Calculated properties

GaAlP2 (P-4m2)
functional: PBEsol on HSE06 bands with spin–orbit coupling
electron mobility at 300 K (mean over directions): 231.1 cm²/(V s)
electron mobility at 300 K (in the basal plane): 182.0 cm²/(V s)
electron mobility at 300 K (along c): 329.3 cm²/(V s)
electron mobility at 300 K (in the strained plane, on average): 255.7 cm²/(V s)
electron mobility at 300 K (normal to the strained plane): 182.0 cm²/(V s)
hole mobility at 300 K (mean over directions): 133.2 cm²/(V s)

CuAu-ordered GaAlN$_2$, (001) biaxial strain, ε = +0.5%
functional: PBEsol on HSE06 bands with spin–orbit coupling
remark: doubtful
electron mobility at 300 K (mean over directions): 1051 cm²/(V s)
electron mobility at 300 K (in the strained plane, on average): 1126 cm²/(V s)
expt.: Al0.5Ga0.5N (alloy, P63mc): electron mobility 33.6 cm²/(V s) (film, doped, 1.4e+18 carriers per cm³, 295 K, Hall mobility, van der Pauw Hall effect)

zinc-blende GaAs (F-43m), +2.4% biaxial strain in the (001) plane
functional: PBEsol on HSE06 bands with spin–orbit coupling
electron mobility at 300 K (mean over directions): 10650 cm²/(V s)
electron mobility at 300 K (in the strained plane, on average): 10240 cm²/(V s)
electron mobility at 300 K (normal to the strained plane): 11480 cm²/(V s)
hole mobility at 300 K (mean over directions): 1116 cm²/(V s)
hole mobility at 300 K (in the strained plane, on average): 726.6 cm²/(V s)
hole mobility at 300 K (normal to the strained plane): 1895 cm²/(V s)
expt.: unstrained GaAs (F-43m): electron mobility 8500 cm²/(V s) (300 K, handbook's upper value for pure samples), hole mobility 400 cm²/(V s) (bulk)

ZnSiN2 (R3m), -3% biaxial strain in the (0001) plane
functional: PBEsol on HSE06 bands with spin–orbit coupling
electron mobility at 300 K (mean over directions): 297.4 cm²/(V s)
electron mobility at 300 K (in the strained plane, on average): 325.8 cm²/(V s)
electron mobility at 300 K (normal to the strained plane): 240.7 cm²/(V s)
hole mobility at 300 K (mean over directions): 44.84 cm²/(V s)
hole mobility at 300 K (in the strained plane, on average): 62.69 cm²/(V s)

GaBPSb (P3m1, no. 156), uniaxial [0001] strain of -3%
functional: PBEsol on HSE06 bands with spin–orbit coupling
electron mobility at 300 K (mean over directions): 267.3 cm²/(V s)
electron mobility at 300 K (along the stress): 84.00 cm²/(V s)
electron mobility at 300 K (across the stress, on average): 358.9 cm²/(V s)
hole mobility at 300 K (mean over directions): 1924 cm²/(V s)
hole mobility at 300 K (along the stress): 893.7 cm²/(V s)
hole mobility at 300 K (across the stress, on average): 2440 cm²/(V s)

AlSb (F$\bar{4}$3m, no. 216), (110) biaxial strain, ε = -3%
functional: PBEsol on HSE06 bands with spin–orbit coupling
electron mobility at 300 K (mean over directions): 266.8 cm²/(V s)
electron mobility at 300 K (in the strained plane, on average): 97.48 cm²/(V s)
electron mobility at 300 K (normal to the strained plane): 605.6 cm²/(V s)
hole mobility at 300 K (mean over directions): 1245 cm²/(V s)
hole mobility at 300 K (in the strained plane, on average): 1632 cm²/(V s)
hole mobility at 300 K (normal to the strained plane): 472.7 cm²/(V s)
expt.: unstrained AlSb (F-43m): hole mobility 0.042 m²/(V s), or 420 cm²/(V s) (300 K, pure); unstrained AlSb (ZnS type, F-43m): electron mobility 200 cm²/(V s)

cubic AlAs, uniaxial [001] strain of -1%
functional: PBEsol on HSE06 bands with spin–orbit coupling
electron mobility at 300 K (mean over directions): 522.8 cm²/(V s)
electron mobility at 300 K (along the stress): 269.2 cm²/(V s)
electron mobility at 300 K (across the stress, on average): 649.5 cm²/(V s)
hole mobility at 300 K (mean over directions): 220.1 cm²/(V s)
hole mobility at 300 K (along the stress): 257.5 cm²/(V s)
hole mobility at 300 K (across the stress, on average): 201.4 cm²/(V s)
expt.: unstrained AlAs (F-43m): hole mobility 100 cm²/(V s) (approximate); unstrained AlAs (zincblende, F-43m): electron mobility 280 cm²/(V s) (300 K)

tetragonal GeO$_2$
functional: PBEsol on HSE06 bands with spin–orbit coupling
electron mobility at 300 K (mean over directions): 397.3 cm²/(V s)
electron mobility at 300 K (in the basal plane): 349.6 cm²/(V s)
electron mobility at 300 K (along c): 492.9 cm²/(V s)
electron mobility at 300 K (in the strained plane, on average): 349.6 cm²/(V s)
electron mobility at 300 K (normal to the strained plane): 492.9 cm²/(V s)

HfSiC$_2$ (P$\bar{4}$m2, no. 115), (001) biaxial strain, ε = +1.5%
functional: PBEsol on HSE06 bands with spin–orbit coupling
electron mobility at 300 K (mean over directions): 478.1 cm²/(V s)
electron mobility at 300 K (in the strained plane, on average): 603.8 cm²/(V s)
electron mobility at 300 K (normal to the strained plane): 226.6 cm²/(V s)
hole mobility at 300 K (mean over directions): 253.6 cm²/(V s)
hole mobility at 300 K (in the strained plane, on average): 162.6 cm²/(V s)
hole mobility at 300 K (normal to the strained plane): 435.4 cm²/(V s)

zinc-blende InP, uniaxial [111] strain of +2.4%
functional: PBEsol on HSE06 bands with spin–orbit coupling
electron mobility at 300 K (mean over directions): 3919 cm²/(V s)
electron mobility at 300 K (along the stress): 4109 cm²/(V s)
electron mobility at 300 K (across the stress, on average): 3823 cm²/(V s)
hole mobility at 300 K (mean over directions): 210.6 cm²/(V s)
hole mobility at 300 K (along the stress): 88.10 cm²/(V s)
hole mobility at 300 K (across the stress, on average): 271.9 cm²/(V s)
expt.: unstrained InP (F-43m): hole mobility 150 cm²/(V s) (295 K); unstrained InP (cubic, F-43m): electron mobility 4600 cm²/(V s) (300 K)

SrGaGeH (P3m1, no. 156)
functional: PBEsol on HSE06 bands with spin–orbit coupling
electron mobility at 300 K (mean over directions): 218.8 cm²/(V s)
electron mobility at 300 K (in the basal plane): 294.0 cm²/(V s)
electron mobility at 300 K (along c): 68.46 cm²/(V s)
hole mobility at 300 K (mean over directions): 358.8 cm²/(V s)
hole mobility at 300 K (in the basal plane): 435.5 cm²/(V s)
hole mobility at 300 K (along c): 205.4 cm²/(V s)

Zn$_2$SSe (P$\bar{4}$m2, no. 115), (001) biaxial strain, ε = -2%
functional: PBEsol on HSE06 bands with spin–orbit coupling
electron mobility at 300 K (mean over directions): 564.3 cm²/(V s)
electron mobility at 300 K (in the strained plane, on average): 563.2 cm²/(V s)
electron mobility at 300 K (normal to the strained plane): 566.6 cm²/(V s)
hole mobility at 300 K (mean over directions): 95.33 cm²/(V s)
hole mobility at 300 K (in the strained plane, on average): 107.4 cm²/(V s)
hole mobility at 300 K (normal to the strained plane): 71.20 cm²/(V s)